First-principles data

Task: estimate the DFT-LDA result for Mo2SSe3 in P3m1.
Answer: computed lowest direct bandgap 1.218 eV

Q: What does PBEsol0 give for high-temperature clinoenstatite (magnesium metasilicate) in C2/c (uniaxially strained by -1% along [001])?
A: The computed lowest direct bandgap is 7.096 eV.
As measured, unstrained MgSiO3 (enstatite, Pbca) has a band gap of 8.8 eV (300 K, normal-incidence specular reflectance).

Q: What does HSE06 hybrid DFT give for a sheet of GeBi₂STe₃ (in-plane uniaxial ε = +4.5%, ⊥ shortest lattice translation) (remark: doubtful: the step to a band edge, which was taken from another method's bands, may not hold here)?
A: The computed lowest direct bandgap is 0.435 eV.

Q: What does MS2 give for ordered Sn₀.₅Ge₀.₅O in Cmc2₁?
A: The computed lowest direct bandgap is 2.139 eV.

Q: What does revPBE+D3(BJ) give for cinnabar (HgS) in P3221 (-1% biaxial strain in the (0001) plane)?
A: The computed lowest direct bandgap is 0.902 eV.
When unstrained HgS (P3221) is measured, the band gap is 2.27 eV (roughly, an optical gap, at an unstated temperature).

Task: estimate the HSE03 result for K₂SrH₂Br₂ in P4/mmm (constrained to the K₂CaH₂Br₂ lattice).
Answer: computed lowest direct bandgap 3.695 eV

Task: estimate the PBE0@PBE result for Pb2LaNbO6 in Pmm2 (-1% uniaxial strain along [001]).
Answer: computed lowest direct bandgap 3.839 eV

Task: estimate the GLLB-SC result for ordered Ge₀.₅Si₀.₅C in P3m1.
Answer: computed lowest direct bandgap 4.373 eV

Q: What does HSE06@PBE give for SnSi₅C₆ in C2 (pressure: 15 GPa)?
A: The computed lowest direct bandgap is 2.347 eV.

Q: What does HSE06@PBE give for ordered In₀.₅Ga₀.₅Se in I222 ((001) in-plane biaxial strain of +2%)?
A: The computed lowest direct bandgap is 0.647 eV.

Q: What does GGA-PBEsol give for SnSi₂N₄ in P2₁/m?
A: The computed lowest direct bandgap is 2.300 eV.

Task: estimate the r2SCAN meta-GGA result for cubic GeTe in Fm-3m.
Answer: computed lowest direct bandgap 0.183 eV